Simulation summary

ZrPd6Si4 (P-6m2), Cd substituting for Pd (11-fold site), 1 in 36
functional: HSE06
density of states within about 0.4 eV of the Fermi energy: 0.298 states/eV per atom

Ba3As2O8 (R-3m), S substituting for O (2-fold site), 1 in 16
functional: PBEsol
calculated largest gap near EF: 3.404 eV
calculated HOMO-LUMO energy gap ΔEHL: 3.404 eV

Sn3Ge13 (Cm)
functional: r²SCAN
lattice constant a: 14.34 Å
cell parameter along the b axis: 8.284 Å
cell parameter along the c axis: 7.163 Å

Pt9ZnSn2 (P4/mmm), neutral Zn-on-Pt antisite (site 3 of 4), 24-atom cell
functional: r²SCAN
density of states within about 0.4 eV of the Fermi energy: 0.426 states/eV per atom

Zr3PdPtNiAl3 (P-6)
functional: MACE-MPA-0 (machine-learned potential)
bulk modulus B: 133 GPa

Si2CN4 (Pc), Mg substituting for Si, 1 in 8
functional: PBEsol
remark: doubtful: it relaxed to a cell whose proportions differ from the given one's by over 8%
total magnetization of the cell: 2 μB
largest local magnetic moment (spin contribution): 0.208 μB

La3RhSe2 (110) (I4/mmm), 12.1 Å film
functional: HSEsol
calculated band-gap energy: 0.00 eV

HfZr5GaBi2 (Amm2)
functional: PET-OMAD-S (machine-learned potential)
polycrystalline transverse sound velocity: 2.207 km s⁻¹
θD^el: 261.9 K

1T-HfS2 (P-3m1), Ru substitutional on Hf, 1 in 9
functional: HSE06
calculated largest gap near EF: 0.699 eV
calculated HOMO-LUMO energy gap ΔEHL: 0.579 eV
total magnetization of the cell: 2 μB
largest local magnetic moment (spin contribution): 1.538 μB
experiment: undoped HfS2 (1T layered, P-3m1): band gap = 2.0 eV

Zr3CoSi2 (Pnma)
functional: HSE06
remark: doubtful: it includes the strain energy of another functional's geometry
formation enthalpy: -0.75 eV per atom

Sc3Ru2NiSn3 (P-62m)
functional: PBEsol
formation enthalpy: -0.62 eV per atom

RbNbCl6 (R-3m), Se substitutional on Cl, 1 in 24
functional: HSE06
calculated largest gap near EF: 1.935 eV
calculated HOMO-LUMO energy gap ΔEHL: 1.935 eV
total magnetization of the cell: 1 μB
largest local magnetic moment (spin contribution): 0.540 μB

MgFeIr2 (P4/mmm), neutral Ir vacancy, 32-atom cell
functional: PBEsol
density of states within about 0.4 eV of the Fermi energy: 0.855 states/eV per atom
total magnetization of the cell: 0.001 μB
largest local magnetic moment (spin contribution): 2.256 μB

CdZnS2 (P-4m2), (100) surface, 17.7 Å film
functional: PBEsol
calculated direct gap Eg,dir: 1.607 eV

Al5As4Sb (Imm2), neutral Li interstitial defect, 30-atom cell, from the pure elements
functional: r²SCAN
defect formation enthalpy ΔHf: 0.50 eV

Ge3Si (R-3), neutral Si vacancy, 64-atom cell, Si-rich
functional: PBEsol
defect formation enthalpy ΔHf: 0.44 eV

Co4Pd (10-11) (R-3m), 6.6 Å film
functional: optPBE-vdW
calculated band-gap energy: 0.00 eV

AgInSe2O8 (C2/m)
functional: HSE06
lattice constant a: 8.635 Å
cell parameter along the b axis: 5.600 Å
cell parameter along the c axis: 7.755 Å

Zn3Cd3S4Se2 (P1)
functional: PBEsol
cell volume per atom: 22.9 A^3/atom

RbLiBr2 (100) (Immm), 10.7 Å film
functional: optB88-vdW
remark: doubtful: it includes the strain energy of another functional's geometry
surface energy σ: 0.35 J m⁻²

NbMoN (P3m1), neutral Nb interstitial, 27-atom cell
functional: r²SCAN
maximum atomic displacement in the host lattice: 1.920 Å

Mg2In3 (R-3m), neutral In-on-Mg antisite, 35-atom cell, In-rich
functional: PBEsol
remark: doubtful: it relaxed to a cell whose proportions differ from the given one's by over 8%
defect formation enthalpy ΔHf: 0.00 eV

Ag4CuZn5 (110) (P4/mmm), 4.2 Å film
functional: HSE06
E_vac − EF: 4.31 eV

Ta5W4Zn, (101) slab, about 13 Å thick ({510} on the underlying cubic axes), with Hf for the outermost Ta
functional: PBEsol
density of states within about 0.2 eV of the Fermi energy: 0.732 states/eV per atom